formula & symmetry & case & experimental value & theory & bulk modulus [GPa] \\
\hline
rhombohedral LiAsO$_{2}$ & No. 166 & - & - & GGA-PBE & 96 \\
4H-Ag & P63/mmc & started as P63/mmc & Ag (Fm-3m): bulk modulus = 100.7 GPa (300 K) & LDA & 135 \\
SnO2 & Pbca & - & SnO2 (rutile, P42/mnm): bulk modulus = 212.31 GPa (298 K, adiabatic, Hill average from single-crystal constants, ultrasonic pulse) & rigid-ion Morse (force field) & 189 \\
tetragonal WReO$_{6}$ & No. 123 & - & - & PET-MAD-S 1.6 (machine-learned potential) & 240 \\
tetragonal KLaAu$_{4}$O$_{8}$ & No. 82 & - & - & MACE-MPA-0+D3(BJ) (machine-learned potential) & 90 \\
cubic Ge$_{3}$N$_{4}$ & No. 220 & - & Ge3N4 (Fd-3m): bulk modulus = 295 GPa (powder, high-pressure equation of state) & GGA-PBEsol & 190 \\
cubic NaAg$_{3}$Cl$_{4}$ & No. 215 & - & - & GFN1-xTB (tight binding) & 30 \\
trigonal ordered AlAs$_{0.5}$Sb$_{0.5}$ & No. 156 & - & - & r²SCAN & 64 \\
K2NiF4-type Sr$_{2}$TiO$_{4}$ & - & - & - & GGA-PBEsol & 138 \\
triclinic ordered Hf$_{0.25}$Zr$_{0.75}$O$_{2}$ & No. 1 & - & - & SevenNet-l3i5 (machine-learned potential) & 180 \\
tetragonal PbSn$_{4}$S$_{5}$ & No. 139 & - & - & PET-OMAD-S (machine-learned potential) & 60 \\
rhombohedral MnFe$_{3}$ & No. 166 & - & - & MEAM (force field) & 165 \\
trigonal ordered In$_{0.75}$Ga$_{0.25}$Te & No. 156 & - & - & PET-OMAD-S+D3(BJ) (machine-learned potential) & 31 \\
cubic Rb$_{2}$SeBr$_{6}$ & No. 225 & - & - & r²SCAN & 14 \\
cubic RbI & No. 221 & using the CsI cell parameters & unstrained RbI (NaCl structure, Fm-3m): bulk modulus = 10.49 GPa (ultrasonic) & PET-OMAD-S (machine-learned potential) & 8 \\
hP12-WB$_{2}$ & - & - & bulk modulus = 349 GPa (powder, ultrasonic) & GGA-PBEsol & 338 \\
Sr2RuSnO6 & Fm-3m & - & - & MACE-MPA-0 (machine-learned potential) & 145 \\
Ba2SnZrO6 & P4/mmm & - & - & SevenNet-l3i5 (machine-learned potential) & 145 \\
monoclinic ordered Sn$_{0.5}$Si$_{0.5}$O$_{2}$ & No. 9 & - & - & MACE-MPA-0 (machine-learned potential) & 23 \\
monoclinic Ag$_{2}$CuSn & No. 6 & - & - & MACE-MPA-0 (machine-learned potential) & 75 \\
rhombohedral CoNiAl$_{3}$ & No. 160 & - & - & EAM (force field) & 124 \\
Mg & Fm-3m & - & Mg (phase not stated): bulk modulus = 36.7 GPa (80 K) & MACE-MPA-0 (machine-learned potential) & 35 \\
fcc Ir & No. 225 & - & bulk modulus = 360 GPa (fcc) & GFN1-xTB (tight binding) & 211 \\
6H-ZnS & - & P63mc configuration 1 prior to optimization & ZnS (sphalerite, F-43m): bulk modulus = 75.2 GPa (isotropic polycrystal average) & Stillinger-Weber (force field) & 80 \\